Calculated properties

Calculations on LiBSe2 (I-42d, no. 122) (-1% uniaxial strain along [001]) with HSE06 yield a calculated lowest direct bandgap of 2.795 eV, a reciprocal of the direction-averaged inverse hole effective mass of 0.371 mₑ, a median optical transition energy of 7.154 eV, an E(ε) − E(0) of 0.228 meV/atom and a tension-positive uniaxial stress of -0.375 GPa. With HSE06, we obtain for Sr4CaHg (P4/mmm, no. 123) an elastic stiffness c33 of 20.57 GPa, an elastic stiffness c44 of 10.25 GPa, a ν (Hill average) of 0.278, a speed of sound (longitudinal, polycrystalline) of 2.720 km/s, a transverse sound velocity vt of the polycrystalline aggregate of 1.507 km/s and a Debye characteristic temperature from elastic data of 139.3 K. Calculations on NbZr2Ru4Ge2Si2 (Immm, no. 71) with PET-OMAD-S (machine-learned potential) yield a GH of 81.18 GPa, a Young's modulus (Voigt–Reuss–Hill average) of 213.2 GPa, a ν (Hill average) of 0.313, a speed of sound (longitudinal, polycrystalline) of 5.888 km/s, a transverse sound velocity vt of the polycrystalline aggregate of 3.072 km/s and a Debye characteristic temperature from elastic data of 410.8 K. Calculations on Ba2Mg2Sb2O (I4/mmm) with revTPSS (remark: doubtful: it includes the strain energy of another functional's geometry) yield a ΔEf of -1.4 eV per atom. With r2SCAN, we obtain for ordered Ag2In0.5Ga0.5 (Cmcm, no. 63) (-1% biaxial strain in the (100) plane) a longest center-to-vertex distance in the Ga coordination polyhedron of 2.913 Å and a perpendicular strain ε⊥ along the (100) normal of 0.755 %. Calculations on P4SO6 (P2_1/c, no. 14) (at 2 GPa) with r²SCAN+D3(BJ) yield an a-axis lattice constant of 7.987 Å, a lattice parameter b of 8.706 Å, a unit-cell parameter c of 9.023 Å, a crystal density of 2.668 g cm⁻³, an average distance from each atom to its closest neighbor of 1.644 Å and a minimum first-shell distance around P of 1.589 Å. With r²SCAN+rVV10, we obtain for C18H10F2N2O4 (P-1, no. 2) a volume per atom of 10 Å3/atom. In experiments on it, the volume is 10.92 Å³/atom (293 K, diffraction). With HSE06+D3, we obtain for CdSbO2F (P21/m) (+2% uniaxial strain along [010]) a longest center-to-vertex distance in the O coordination polyhedron of 2.154 Å and an average strain perpendicular to the loading direction of -1.041 %. With HSE06, we obtain for Mn2SnGe (I4mm) a calculated Eg of 0.0 eV. With HSE06, we obtain for RuPt3 (P4/nmm, no. 129) a calculated Eg of 0.0 eV. Calculations on Pb3ZnS2Se2 (P3m1, no. 156) with HSE06@PBE yield a calculated lowest direct bandgap of 2.220 eV. With r2SCAN, we obtain for NaZrPO5 (C2/c) an average distance from the Na site to its 3 nearest neighbors of 2.335 Å. With r2SCAN, we obtain for CrCo3 (Pm-3m, no. 221) a volume per atom of 10 Å3/atom. With HSE06, we obtain for ScCr2AlO6 (R3, no. 146) a GH of 120.8 GPa, a Young's modulus (Voigt–Reuss–Hill average) of 308.6 GPa, an elastic stiffness c11 of 396.1 GPa, an elastic stiffness c12 of 169.6 GPa, an elastic stiffness c13 of 147.9 GPa and an elastic stiffness c33 of 355.8 GPa. Calculations on ordered Mg0.25Zn0.75Se (P-43m, no. 215) with WC yield a reciprocal of the direction-averaged inverse hole effective mass of 0.272 mₑ. Calculations on iridium dioxide (IrO2) (P4_2/mnm, no. 136) with RPA@r²SCAN yield a ΔEf of -0.8 eV per atom. In the lab, IrO2 (P42/mnm) shows a formation enthalpy of -57.7 kcal/mol (TiO2 type, 298 K). Calculations on Ni3GeSe4 (Pc, no. 7) with PBEsol yield a D(E) averaged from about 0.4 eV below to about 0.4 eV above EF of 0.736 states/eV per atom, a highest zone-center phonon frequency of the computed cell of 269.8 1/cm and an E − E(I-42m ordering) of 22.46 meV/atom. Calculations on C12H4N2Se2 (P-1, no. 2) with rVV10 yield a lowest zone-center optical phonon frequency (negative if imaginary) of 14.38 1/cm. With PBEsol, we obtain for Sn2LaPt (Cmcm, no. 63) a volume per atom of 24 Å3/atom. Calculations on Ge4S2SeTe (R3m, no. 160) with r2SCAN yield a volume per atom of 23 Å3/atom. With r2SCAN, we obtain for Rb2CaMgSb2 (I4mm) (remark: doubtful) a reciprocal of the direction-averaged inverse hole effective mass of 1.467 mₑ. Calculations on Ga4As3N (Pm-3m) with BEEF-vdW (remark: doubtful) yield a D(E) averaged from about 0.2 eV below to about 0.2 eV above EF of 0.566 states/eV per atom. Calculations on IrInS4 (P2/m, no. 10) (on the lattice of IrAuS4) with HSE06 yield a calculated lowest direct bandgap of 1.488 eV. With HSE06, we obtain for Mo3Pt5 (Pmm2) a volume per atom of 15 Å3/atom.